YSeS [Pmmm, #47], 1/1 superlattice by GGA-PBEsol => V/N 23.1 Å³/atom
Cd3S2Se [Cc, #9] by r²SCAN+rVV10 => V/N 26.2 Å³/atom
HfO2 [Pmn2_1, #31] by HSE06+BSE => lowest direct exciton binding energy 0.646 eV, 589 nm refractive index with excitonic contributions included 2.281; vs lab value: HfO2 (phase not stated): refractive index 1.95 (infrared)
CoGe2 [I4/mcm, #140] by r²SCAN => density of states N(E) averaged over approximately EF ± 0.4 eV 0.421 states/eV per atom
Zn4S2TeSe [I-4, #82], 1/1 superlattice by SCAN+rVV10 (remark: doubtful: it includes the strain energy of another functional's geometry) => formation energy -0.76 eV per atom
TiNbIr2SiGe [P-6m2], 2 + 2 superlattice by r²SCAN => D_calc 11.64 g/cm3, avg. NN distance rNN 2.573 Å, unit-cell parameter a 4.240 Å, unit-cell parameter c 11.47 Å, average distance between Ti and its 14 nearest neighbours 2.834 Å, average distance between Nb and its 14 nearest neighbours 2.849 Å
MgGeSbAs [P-4, #81], 2/2 superlattice by HSE => formation energy -0.23 eV per atom
VRu2Zn [P4/mmm, #123] by GGA-PBEsol => density of states N(E) averaged over approximately EF ± 0.4 eV 0.698 states/eV per atom
BaSrPb4 [P2_1/m, #11], 2/2 superlattice by MS2 => computed energy band gap 0.00 eV
Ni3Cd [P6_3/mmc, #194] by HSE03 => magnetic moment 0.52 Bohr magnetons per atom
La2Pd2Ag [Cmmm, #65] by GGA-PBEsol => formation energy -0.63 eV per atom
cubic BaZrO3 [Pm-3m, #221] by GGA-PBEsol => computed energy band gap 3.16 eV; vs lab value: band gap 5.3 eV (cubic perovskite)
Nb2Mo5W5 [P2/c, #13], 2/2 superlattice by r²SCAN => average distance between W and its 8 nearest neighbours 2.754 Å, average distance between Mo and its 8 nearest neighbours 2.749 Å
La2Pd2Ga4SiGe [Pmn2_1, #31], 2/2 superlattice by v2-sregTM => density of states N(E) averaged over approximately EF ± 0.4 eV 0.289 states/eV per atom
Cs3CuAgI [Pmma, #51], 2/2 superlattice by MS0 (remark: doubtful: it includes the strain energy of another functional's geometry) => formation energy -0.37 eV per atom
Fe4MnCoPt4Ni2 [P4mm, #99], 2/2 superlattice by GGA-PBEsol => D_calc 13.49 g/cm3, avg. NN distance rNN 2.564 Å, unit-cell parameter a 2.657 Å, unit-cell parameter c 43.05 Å, average distance between Co and its 12 nearest neighbours 2.577 Å, average distance between Mn and its 12 nearest neighbours 2.617 Å
Sr4Hg3Ga [Pmm2, #25] by HSE03 => density of states N(E) averaged over approximately EF ± 0.4 eV 0.741 states/eV per atom
cubic antiperovskite Ca3GeO by GGA-PBEsol => V/N 20.5 Å³/atom; vs lab value: volume 21.14 Å³/atom (diffraction)
CaBiSbO4 [Cm, #8], 1/1 superlattice by r²SCAN (remark: doubtful: it includes the strain energy of another functional's geometry) => formation energy -1.90 eV per atom
TiCo [Pm-3m, #221] by GGA-PBEsol => formation energy -0.38 eV per atom; vs lab value: formation enthalpy -82.6 kJ/mol (298 K, direct synthesis calorimetry)
MoRuSi [Pnma] by SOGGA (remark: doubtful: it includes the strain energy of another functional's geometry) => formation energy -0.47 eV per atom
SrMgPF [P4/nmm, #129] by mBJ => absorption edge at α = 10 μm⁻¹ 3.980 eV, reflectance at 589 nm 16.43 %, n(589 nm) 2.363, k at 589 nm 0.000, n(193 nm) 1.279, k at 193 nm 2.400
NaLiB2C2 [P-3m1], 3 + 3 superlattice by r²SCAN => directionally averaged hole effective mass (harmonic mean) 0.555 m_0
rock salt ScN by HSE => V/N 11.4 Å³/atom; vs lab value: volume 10.94 Å³/atom (diffraction)